DFT (r2SCAN) run on Au1 Pd7 Sb2 in I4/mmm, #139 finished: number of electrons in occupied 5p states per Sb atom = 3.2, occupied Sb 5p band center relative to the Fermi level = -4.36 eV
DFT (r2SCAN) run on O4 Sc1 Sr2 in I4/mmm, #139 finished: number of electrons in occupied 3d states per Sc atom = 1.3, occupied Sc 3d band center relative to the Fermi level = -2.22 eV, number of electrons in occupied 2p states per O atom = 5.1, occupied O 2p band center relative to the Fermi level = -1.48 eV
DFT (r2SCAN) run on Ag1 C3 N5 O5 in P2₁/c, #14 finished: number of electrons in occupied 4d states per Ag atom = 9.9, occupied Ag 4d band center relative to the valence band maximum = -1.31 eV, number of electrons in occupied 2p states per C atom = 2.2, occupied C 2p band center relative to the valence band maximum = -5.85 eV, number of electrons in occupied 2p states per O atom = 4.2, occupied O 2p band center relative to the valence band maximum = -4.12 eV
r2SCAN+U run on CuNb2O6 in C2 finished: volume per atom = 11 Å3/atom [lab value: CuNb2O6 (Pbcn): volume = 11.26 Å³/atom (diffraction)]
DFT (r2SCAN) run on Nb1 Rh5 Sc4 in P4/mmm, #123 finished: formation energy per atom = -0.9 eV per atom
r2SCAN+rVV10 run on C₈H₁₀Li₄O₁₃ in C222₁, #20 finished: energy separation between the two highest valence bands = 0.00 eV
r2SCAN+rVV10 run on Am1 Br6 Cs2 Cu1 in Fm-3m, #225 finished: unscreened Drude plasma energy = 1.07 eV, first (lowest) plasmon energy = 0.93 eV, extent of the optically clear region above the plasmon energy = 2.53 eV, percentage of solar radiation absorbed by an opaque slab = 89 %, T_vis of a 10 nm film = 96 %, mean imaginary part of the interband dielectric function from 800 to 2500 nm = 1.6
r2SCAN+rVV10 run on Ag2 Ga1 Mg1 Te4 in I-4, #82 finished: PDOS(E_F) of silver 4d orbitals per eV per atom of Ag = 0.41, PDOS(E_F) of gallium 4s orbitals per eV per atom of Ga = 0.013, PDOS(E_F) of gallium 4p orbitals per eV per atom of Ga = 0.050, PDOS(E_F) of tellurium 5s orbitals per eV per atom of Te = 0.007, PDOS(E_F) of tellurium 5p orbitals per eV per atom of Te = 1.12